Computed values

compound; space group; case; method; remark; result; experiment
monoclinic Zn₂HgSe₂Te; No. 8; -; r²SCAN; -; "a-axis lattice constant 7.270 Å; b-axis lattice constant 4.203 Å; unit-cell parameter c 10.49 Å; volumetric mass density 6.390 g cm⁻³; average distance from each atom to its closest neighbor 2.539 Å; average distance from Zn to its 4 nearest neighbors 2.534 Å"; -
trigonal ordered TiS₁.₂₅Te₀.₇₅; No. 156; under uniaxial strain of +1.2% in the [112̄0] direction; r²SCAN+D3(BJ); without LO-TO splitting; top zone-centre optical mode 368 cm^-1; -
Sr2ScO3Cl; P4/nmm; -3% uniaxial strain along [110]; r²SCAN; -; volume 16.6 Å³/atom; -
hexagonal Au₃Ag₂In; No. 187; sheared by +0.75% between the [112̄0] and [0001] axes; PBEsol; -; "DOS within ~0.2 eV of E_F 0.280 states/eV per atom; strain energy 0.134 meV per atom; shear stress τ 0.293 GPa"; -
rhombohedral Sr₂AuO₂Br; No. 166; constrained to the Sr₂AgO₂Br lattice; AM05; -; computed VBM–CBM gap 2.76 eV; -
trigonal ordered Sn₀.₂₅Si₀.₇₅O₂; No. 143; -; rigid-ion Morse (force field); -; highest Γ-point phonon frequency of the simulation cell 1082 cm^-1; -
tetragonal calcium magnesium silicide; No. 129; -; PET-OMAD-S (machine-learned potential); -; bulk elastic modulus 49 GPa; -
rhombohedral CaPtAuIn; No. 160; -; r²SCAN; -; volume 22.1 Å³/atom; -
hexagonal Ba₂AgCuAs₂; No. 187; -; AM05; -; ΔH_f -0.75 eV/atom; -
monoclinic bismuth sulfide chloride; No. 11; -; r²SCAN+D3(BJ); without LO-TO splitting; top zone-centre optical mode 273 cm^-1; -
orthorhombic InGa₃SbAs₃; No. 38; at 1 gigapascals; r²SCAN+D3(BJ); -; volume 24.9 Å³/atom; -
CaTiPt2Al; I-4m2; -; MACE-MPA-0 (machine-learned potential); -; volume 19.4 Å³/atom; -
monoclinic Ba₂ReH₇; No. 8; +0.8% (001) biaxial strain; HISS+SOC; -; computed VBM–CBM gap 2.65 eV; -
Sc3PtNi2; P4/mmm; -; PBEsol; -; ρλ along the c-axis 8.195 10⁻¹⁶ Ω m²; -
rhombohedral GeSi₆C; No. 160; under uniaxial strain of +2.4% in the [11̄00] direction; GFN1-xTB (tight binding); -; "DOS within ~0.2 eV of E_F 0.103 states/eV per atom; strain energy 2.617 meV per atom; σ (uniaxial, tension positive) 1.619 GPa"; -
tetragonal MgZnHg₂S₄; No. 121; -; HISS; -; lowest ω_opt(Γ) (< 0 if imaginary) 39.66 cm^-1; -
monoclinic In₂SSe₂; No. 9; -; r²SCAN; -; volume 29.2 Å³/atom; -
monoclinic SnSi₂Ge₃; No. 8; +1% (001) biaxial strain; HSE06; -; volume 23.9 Å³/atom; -
cubic sodium antimonide; -; under uniaxial strain of +0.5% in the [001] direction; LDA; -; computed lowest direct bandgap 0.577 eV; unstrained Na3Sb (α, P63/mmc): band gap = 1.1 eV
triclinic YBrCl₂; No. 1; -; N12-SX; -; computed VBM–CBM gap 5.63 eV; -
tetragonal Zr₂AuAg; No. 123; -; PET-OMat-S (machine-learned potential); -; bulk elastic modulus 109 GPa; -
rhombohedral AgLaTe₂; No. 166; -; PBEsol; -; bulk elastic modulus 52 GPa; -
antiperovskite Mg₃NSb; -; constrained to the Mg₃NBi lattice; HSE06; -; computed VBM–CBM gap 1.30 eV; Mg3NSb (Pm-3m): smallest direct gap = 1.3 eV (film, 295 K, optical absorption onset)
tetragonal EuPtSn₂Si; No. 107; -; PBEsol+U+SOC; -; net spin moment 1.39 Bohr magnetons per atom; -